Computed values

LuScS2 (space group R-3m) by DFT-r2SCAN => ρ(300 K) 35.6 μΩ cm
BiLi3S3 (space group P21/m, monoclinic) by r2SCAN+rVV10 => DOS effective mass of electrons mde 0.82 m_0, m*e along the lightest axis 0.16 m_0, interband spacing to the next-higher band at the electron band edge 0.17 eV, hole density-of-states effective mass 0.65 m_0, mh* along the lightest direction 0.18 m_0, mh* along the heaviest direction 17.44 m_0
LiTiNiIn (space group F-43m) by r2SCAN, of the electrons alone, at long wavelengths => index of refraction (n) 4.940, birefringence 0.000
indium(I) chloride (space group P63mc, hexagonal) by r2SCAN, of the electrons alone, at long wavelengths => index of refraction (n) 2.077, birefringence 0.396
half-Heusler MgLiP (space group F-43m, cubic) by GW (G₀W₀@r2SCAN) => calculated band gap 2.74 eV; vs experimental value: optical gap 2.43 eV (taken as a direct gap, at an unstated temperature)
Li2SrBi2 (space group I4/mmm) by DFT-r2SCAN => cell volume per atom 27.6 Å³ per atom
sodium thioantimonate(III) (space group P213, cubic) by phonons at Γ and the response to a field (r2SCAN) => static relative permittivity supplied to AMSET 11.7, polar phonon effective energy ħω_eff 27 meV
WNbLiO6 (space group R3, rhombohedral) by DFT-r2SCAN (remark: without LO-TO splitting) => highest Γ-point phonon frequency 975 cm^-1